At the HSE06 level, KAsSe2 (space group Cc) shows a calculated band gap of 2.43 eV. At the vdW-DF2 level, CoCO3 (space group R-3c) shows a spin magnetic moment of Co of 2.51 μ_B. At the RPA level, CrSi (space group P213) (on the r2SCAN structure) shows an E_coh of 4.24 eV atom⁻¹. At the r2SCAN0 level, Mg48Si34O85(OH)62 (space group Pm) shows a formation enthalpy of -2.51 eV atom⁻¹. In experiments on it, the formation enthalpy is -70905 kJ/mol (antigorite, 298 K, natural sample B, slight iron content, drop solution calorimetry). According to revTPSS, LaTi2Al20 (space group Fd-3m) has a net magnetization of 0.00 μB/atom. According to r2SCAN, Cu12Sb4S13 (space group I-43m) has a formation enthalpy of -0.32 eV atom⁻¹. Measurements on it find a formation enthalpy of -929.8 kJ/mol (powder, 298 K, EMF with a Cu+ solid electrolyte). At the OFR2 level, CaC2 (space group I4/mmm) shows a cell volume per atom of 15.4 Å³/atom. In experiments on CaC2 (P-1), the volume is 16.32 Å³/atom (diffraction). At the PBE level, AlB2-type UB2 shows a lattice parameter a of 3.086 Å and a lattice constant c of 4.012 Å. Experimentally, it has a = 3.131, c = 3.987 Å (AlB2 type). According to BEEF-vdW, Reuss's bound, as under hydrostatic pressure, CuCrO2 (space group R-3m) has a bulk modulus of 129 GPa. Experimentally, it has a bulk modulus of 156 GPa (3-layer polytype, powder, synchrotron XRD in diamond anvil cell). According to vdW-DF3-opt2, rutile GeO2 (space group P42/mnm) has a modulus of elasticity in shear (isotropic) of 128 GPa, an effective isotropic Young modulus Y of 322 GPa, an aggregate Poisson's ratio of 0.258, a C11 of 280 GPa, a C12 of 171 GPa and a C13 of 159 GPa. Measurements on it find a shear modulus of 150.9 GPa (rutile, 293 K, Hill average of single-crystal elastic constants, ultrasonic pulse), a Young's modulus of 378 GPa (tetragonal, isotropic average), a Poisson's ratio of 0.26 (tetragonal), a C11 of 337.2 GPa (rutile structure, 298 K), a C12 of 188.2 GPa (single crystal, ultrasonics) and a C13 of 187.4 GPa (rutile structure, 298 K). At the B3LYP level, zinc-blende CdTe (space group F-43m) shows a cell volume per atom of 37.3 Å³/atom. Experiment gives it a volume of 34.01 Å³/atom (diffraction). According to r2SCAN, Ni3S4 (space group Fd-3m) has a cell volume per atom of 14.9 Å³/atom. Experimentally, Ni3S4 (Fd-3m) has a volume of 15.10 Å³/atom (diffraction). According to rev-vdW-DF2, cubic SiAs2 has a cell volume per atom of 18.8 Å³/atom. In experiments on SiAs2 (Pa-3), the volume is 18.21 Å³/atom (diffraction). According to HSEsol, Nd4InSbS9 (space group P43212) (remark: 4f levels left out) has a calculated band gap of 3.00 eV. When Nd4InSbS9 (tetragonal) is measured, the band gap is 2.12 eV. According to RPBE, Ag2MoO4 (space group Fd-3m) has an ω_max(Γ) with LO-TO splitting of 829 1/cm. At the revTPSS level, AlB2-type TaB2 shows a formation enthalpy of -0.74 eV atom⁻¹. Experiment gives it a formation enthalpy of -52 kcal/mol (hexagonal). According to revTPSS, Cr3B4 (space group Immm) has a cell volume per atom of 7.8 Å³/atom. In experiments on it, the volume is 8.20 Å³/atom (diffraction). According to BLYP, type-II clathrate Na3Si17 has a cell volume per atom of 21.1 Å³/atom. According to r2SCAN, MnPt (space group P4/mmm) has a cell volume per atom of 14.7 Å³/atom. In experiments on it, the volume is 14.66 Å³/atom (diffraction). At the r2SCAN level, Fe2VSn (space group Fm-3m) shows an E_coh of 4.27 eV atom⁻¹. According to PBE0, TbMnO3 (space group Pnma) (remark: the highest of several in any direction) has a zone-centre longitudinal optic mode frequency of 733 1/cm. According to PBE+D3, ilmenite NiTiO3 (space group R-3) (remark: D3 may have made this false) has a spin magnetic moment of Ni of 1.49 μ_B. In the lab, it shows an ordered moment of 2.25 μB (ilmenite, for Ni). At the r2SCAN0 level, ZrSiS (space group P4/nmm) shows a formation enthalpy of -1.43 eV atom⁻¹. At the OFR2 level, 3C-SiC (space group F-43m) shows a long-wavelength transverse optical (TO) phonon frequency of 785 1/cm. As measured, it has a zone-centre TO phonon of 793 cm⁻¹ (3C (zincblende), inelastic X-ray scattering).